Calculations on the platinum nickel silicide Pt$_6$Ni$_5$Si in Cmmm with r2SCAN yield a magnetic moment per atom of 0.5 μ_B/atom.
With MACE-MPA-0 (machine-learned potential), we obtain for a neutral Rh vacancy (VRh) in Fe$_4$Rh$_4$Ni$_5$ intermetallic in P$\bar{1}$ (26-atom cell, from the pure elements) a defect formation enthalpy ΔH$_f$ of 1.7 eV.
With r2SCAN, we obtain for rutile tungsten dioxide a mean atomic volume of 11 Å^3/atom. In experiments on WO2 (P21/c), the volume is 11.09 Å³/atom (diffraction).
With HSE06, we obtain for the barium gallium silicide Ba$_2$Ga$_3$Si in P$\bar{6}$m2 a N(E) within ~0.4 eV of E$_F$ of 0.442 states/eV per atom.
With HSE12, we obtain for a Te-for-S substitution (TeS) (site 3 of 8) in ordered Cd$_{0.625}$Hg$_{0.375}$S in P3m1 (1 in 24) a theoretical HOMO-LUMO gap of 1.302 eV.
With BEEF-vdW, we obtain for a neutral Ti-on-Zr antisite defect (TiZr) (site 2 of 2) in zirconium titanium chromium nitride Zr$_2$Ti$_2$CrN$_5$ in R3m (40-atom cell, from the pure elements) (remark: doubtful: it includes the strain energy of another functional's geometry) a defect formation enthalpy ΔH$_f$ of -0.1 eV.
Calculations on ordered Cs$_{1.5}$Na$_{1.5}$As in R$\bar{3}$m with HSE06 yield a theoretical largest E$_g$ near the Fermi energy of 0.780 eV and a theoretical HOMO-LUMO gap of 0.780 eV.
Calculations on a N-for-O substitution ($\mathrm{N_{O}}$) (site 2 of 8) in hafnium titanium vanadium oxide HfTi$_2$VO$_8$ in Cm (1 in 32) with r²SCAN+D3(BJ)-ATM yield a net magnetic moment of the simulation cell (spin only) of 3 μB and a max. atomic spin moment m$_s$ of 0.778 μB.
Calculations on a (100)-oriented surface of Hf$_2$In$_5$ intermetallic in P4/mbm (15.3 Å film) with HSE06 yield a theoretical band gap of 0.0 eV.
Calculations on a Sb-for-Te substitution (SbTe) (next to 3 Pb and 3 Sn) in magnesium lead tin telluride MgPb$_3$Sn$_2$Te$_6$ in P$\bar{1}$ (1 in 18) with r2SCAN yield a unit-cell edge length a of 4.480 Å, a lattice parameter b of 9.081 Å, a lattice parameter c of 10.07 Å, a ⟨d$_{NN}$⟩ (dopant site, 6-fold coordination) of 3.109 Å and a lattice volume change on a per-atom basis of -0.828 %.
With HSE06, we obtain for a (001)-oriented surface of zirconium nickel phosphide ZrNi$_4$P$_2$ in P4$_2$/mnm (5.3 Å film) (remark: doubtful: it includes the strain energy of another functional's geometry) a surface energy of 2.1 J m-2.
Calculations on a neutral vanadium vacancy ($\mathrm{Vac_{V}}$) in scandium vanadate (ScVO$_4$) in P2/c (48-atom cell) with AM05+U yield a net magnetic moment of the simulation cell (spin only) of 4.996 μB and a max. atomic spin moment m$_s$ of 1.050 μB.
Calculations on a (110)-oriented surface of Sc$_4$AuGa$_3$ intermetallic in P4/mmm (7.1 Å film) with r2SCAN yield an average nearest-neighbor distance of 2.867 Å, a slab thickness d between the centres of the outermost atoms of 5.127 Å and a smallest interatomic separation of 2.753 Å.
Calculations on a neutral H interstitial in Mg3Au2Zn2 in Cmmm (28-atom cell, from the pure elements) with rev-vdW-DF2 (remark: doubtful: it includes the strain energy of another functional's geometry) yield a defect formation enthalpy ΔH$_f$ of 0.6 eV.
With LDA, we obtain for neutral interstitial Li ($\mathrm{Li_{i}}$) in lithium iridium lead oxide LiIrPb$_2$O$_6$ in R3 (30-atom cell) a N(E) within ~0.4 eV of E$_F$ of 0.408 states/eV per atom.
Calculations on a neutral Ni vacancy (VNi) in TiFeNiAl intermetallic in F$\bar{4}$3m (32-atom cell) with MS-PBEl yield a N(E) within ~0.4 eV of E$_F$ of 0.439 states/eV per atom, a spin polarization near E$_F$ of 42.74 % and a net magnetic moment of the simulation cell (spin only) of 4.003 μB.
With HSE12, we obtain for P substituting for N (site 1 of 3) in a sheet of CuB2C8N8 (1 in 8) a theoretical largest E$_g$ near the Fermi energy of 4.471 eV, a theoretical HOMO-LUMO gap of 4.471 eV, a net magnetic moment of the simulation cell (spin only) of 1 μB and a max. atomic spin moment m$_s$ of 0.835 μB.
Calculations on a Co-for-Pd substitution (CoPd) in PdAl$_2$ intermetallic in Fm$\bar{3}$m (1 in 8) with TM yield a N(E) within ~0.4 eV of E$_F$ of 0.430 states/eV per atom.
With r²SCAN+rVV10, we obtain for a Pb-for-Li substitution (PbLi) (8-fold site) in Li$_9$NS$_3$ in Pm$\bar{3}$m (1 in 36) (remark: doubtful: the moment doesn't fit the electron count, so bands are partly filled on this k-mesh) a net magnetic moment of the simulation cell (spin only) of 0.866 μB and a max. atomic spin moment m$_s$ of 0.068 μB.
Calculations on neutral interstitial Ca ($\mathrm{Ca_{i}}$) in calcium ruthenium platinum silicide CaRuPtSi$_2$ in I$\bar{4}$m2 (25-atom cell) with PBEsol yield a N(E) within ~0.4 eV of E$_F$ of 0.346 states/eV per atom.
With vdW-DF-C09, we obtain for a (11$\bar{2}$0)-oriented surface of TiCuAl intermetallic in P$\bar{6}$m2 (4.2 Å film) a N(E) within ~0.2 eV of E$_F$ of 1.245 states/eV per atom.
Calculations on ordered In$_{0.8}$Ga$_{0.2}$As$_{0.8}$Sb$_{0.2}$ in Imm2 with GAM (remark: doubtful: it includes the strain energy of another functional's geometry) yield a formation energy of -0.1 eV/atom.
Calculations on Y$_2$Ir$_3$Rh intermetallic in R$\bar{3}$m with PBEsol yield a mean atomic volume of 17 Å^3/atom.
With r²SCAN+D3(BJ), we obtain for a (001)-oriented surface of cadmium diarsenide (CdAs$_2$) in P4$_1$2$_1$2 (15.4 Å film) an electron affinity (EA) of 3.3 eV.
Calculations on a neutral Y vacancy (VY) in barium yttrium fluoride BaYF$_5$ in P4/mmm (28-atom cell) with r2SCAN yield a net magnetic moment of the simulation cell (spin only) of 3.001 μB and a max. atomic spin moment m$_s$ of 0.332 μB.
With optB86b-vdW, we obtain for YTaN$_2$O(110) in Pmc2$_1$ (9.4 Å film) (remark: doubtful: it includes the strain energy of another functional's geometry) a surface energy of 1.6 J m-2.
Calculations on ordered Cd$_{0.2}$Hg$_{0.4}$Zn$_{0.4}$Te(100) in C2 (20.0 Å film) with AM05 (remark: doubtful: it includes the strain energy of another functional's geometry) yield a surface energy of 0.5 J m-2.
With HSE03, we obtain for a (100)-oriented surface of SrMgPtGa$_2$ intermetallic in Imm2 (6.5 Å film) (remark: doubtful: it includes the strain energy of another functional's geometry) a surface energy of 0.9 J m-2.
With r²SCAN+rVV10, we obtain for a (010)-oriented surface of zirconium titanium nitride ZrTiN in C2/m (7.9 Å film) a surface energy of 2.5 J m-2.
With SevenNet-l3i5 (machine-learned potential), we obtain for LaRhSiN(100) in P4/nmm (4.0 Å film) a surface energy of 1.0 J m-2.
Calculations on BaSr3Pd in Pm-3m with PBEsol yield a formation energy of -0.2 eV/atom.
With r²SCAN+SOC, we obtain for a (110)-oriented surface of barium arsenide Ba$_2$As in Fm$\bar{3}$m (13.6 Å film) a N(E) within ~0.2 eV of E$_F$ of 0.720 states/eV per atom.